DFT results

In the lab, LiGaS2 (Pna21) shows a thermal conductivity of 9.108 W/(m K) (along b, 296.7 K, laser flash) and a thermal conductivity of 10.06 W/(m K) (along c, 296.6 K, laser flash). Within r2SCAN meta-GGA, lithium gallium sulfide (LiGaS₂) (space group Pna2₁, #33) is found to have a κ_lat along the a axis at 300 K from the phonon Boltzmann equation in r2SCAN of 11.66 W/m-K, a lattice thermal conductivity along the b axis at 300 K (BTE, r2SCAN) of 10.68 W/m-K, a c-axis lattice thermal conductivity at 300 K from the Boltzmann transport equation with r2SCAN of 13.44 W/m-K, a phonon MFP at 50% of cumulative κL at 300 K from the Boltzmann transport equation with r2SCAN of 97.9 nm, a mean κ_lat at 300 K with no phonon–isotope scattering (r2SCAN phonon BTE) of 12.20 W/m-K and a four-phonon scattering fraction for heat-carrying modes at 300 K from the Boltzmann transport equation with r2SCAN of 11.0 %.